Simulation summary

When the (100) surface of V7Ge [I4/mmm] (8.4 Å film) is calculated with PBEsol, the D(E) averaged from about 0.2 eV below to about 0.2 eV above EF is 1.338 states/eV per atom.

When a neutral H interstitial in In5P2AsSb2 [Cm] (30-atom cell, from the pure elements) is calculated with PBEsol (remark: doubtful: it includes the strain energy of another functional's geometry), the E_form is 1.11 eV.

When the Ag7Cu2(100) surface [C2/m] (t_film = 17.3 Å) is calculated with HSE06, the D(E) averaged from about 0.2 eV below to about 0.2 eV above EF is 0.234 states/eV per atom.

When Ru substituting for Cr in rock-salt CrN [Fm-3m] (1 in 16) is calculated with HSE06 (remark: not the ground state), the total spin magnetic moment of the cell is 44 Bohr magnetons and the largest on-site spin moment is 2.869 Bohr magnetons.

We ran PBEsol on the (0001) surface of IrRhPd [P-3m1] (13.3 Å film) and found that its D(E) averaged from about 0.2 eV below to about 0.2 eV above EF is 1.278 states/eV per atom.

We ran LDA on InGaZnO4 [R3m] and found that its computed largest Eg near the Fermi energy is 1.192 eV and its computed HOMO-LUMO gap is 1.192 eV. Experimentally, InGaZnO4 (R-3m) has a band gap of 3.27 eV (powder, optical gap).

We ran LDA on the YbCr2Si2(100) surface [I4/mmm] (t_film = 7.4 Å) (remark: doubtful) and found that its work function is 4.47 eV.

We ran HSE06 on a Ga(Si) center in LuAuSi [P-6m2] (on 1 of 8 sublattice sites) and found that its D(E) averaged from about 0.4 eV below to about 0.4 eV above EF is 0.137 states/eV per atom.

When a Ta(V) center (10-fold site) in VNi [Pnma] (on 1 of 16 sublattice sites) is calculated with r²SCAN+SOC (remark: doubtful: it includes the strain energy of another functional's geometry), the energy of substitution is -0.07 eV.

We ran HSE06 on Fr2MnCl4 [I4/mmm] and found that its computed largest Eg near the Fermi energy is 5.032 eV, its computed HOMO-LUMO gap is 5.032 eV and its largest on-site spin moment is 4.604 Bohr magnetons.

When a Co(Pt) center (12-fold site) in CaPt7Bi2P2 [I4/mmm] (on 1 of 14 sublattice sites) is calculated with HSE06, the D(E) averaged from about 0.4 eV below to about 0.4 eV above EF is 0.300 states/eV per atom, the spin polarisation near the Fermi level is -2.48 %, the total spin magnetic moment of the cell is 1.897 Bohr magnetons and the largest on-site spin moment is 1.947 Bohr magnetons.

We ran OFR2 on a Ca(Sr) center (site 2 of 2) in Sr5Cu2O8 [I4/mmm] (on 1 of 15 sublattice sites) (remark: doubtful: it includes the strain energy of another functional's geometry) and found that its energy of substitution is -0.19 eV.

We ran WC on pyrochlore Sc2Si2O7 [Fd-3m] and found that its volume per atom is 9.1 Å³/atom. When Sc2Si2O7 (C2/m) is measured, the volume is 11.47 Å³/atom (diffraction).

We ran PBEsol on Sc substituting for Nb in Nb2Pd9Bi [P4/mmm] (1 in 4) and found that its D(E) averaged from about 0.4 eV below to about 0.4 eV above EF is 0.560 states/eV per atom.

When ordered Hf0.5Zr0.5Se3 [P-1] is calculated with LDA (remark: doubtful: it includes the strain energy of another functional's geometry), the heat of formation is -1.06 eV atom⁻¹.

We ran PBEsol on LiAgCuTaTe4 [P222] (remark: doubtful) and found that its mh* (harmonic average over directions) is 0.457 m_e.

When Pt substituting for Pd in Y2PdAu3Al4 [P-4m2] (1 in 4) is calculated with SevenNet-l3i5 (machine-learned potential), the energy of substitution is -0.44 eV.

We ran PBEsol on TiMnPd6Zn8 [I4/mmm] (remark: doubtful) and found that its volume per atom is 13.8 Å³/atom.

When tetragonal KN3 is calculated with PBEsol, the polycrystalline shear modulus in the Voigt-Reuss-Hill approximation is 13.13 GPa, the aggregate Young's modulus Y (VRH) is 33.06 GPa, the elastic constant C11 is 47.33 GPa, the elastic constant C12 is 17.32 GPa, the elastic constant C13 is 11.55 GPa and the elastic constant C33 is 34.26 GPa. Measurements on KN3 (I4/mcm) find a C13 of 11.7 GPa (ultrasonic) and a C33 of 32.3 GPa (ultrasonic).

We ran r2SCAN on a Zn(Ga) center in chalcopyrite CuGaS2 [I-42d] (on 1 of 8 sublattice sites) and found that its energy of substitution is 0.33 eV.

We ran PBEsol on a Pd(Ir) center in rutile IrO2 (on 1 of 8 sublattice sites) and found that its energy of substitution is 1.27 eV.

When Mo2W3Al [Cm] is calculated with optB88-vdW, the D(E) averaged from about 0.4 eV below to about 0.4 eV above EF is 0.574 states/eV per atom.

When a Cu(i)× center in In6ReO12 [R-3] (pure-element reservoirs, 38-atom supercell) is calculated with HSE06, the E_form is 2.41 eV.

We ran r2SCAN on Y3Rh2Au3 [P-62m] and found that its volume per atom is 20.7 Å³/atom.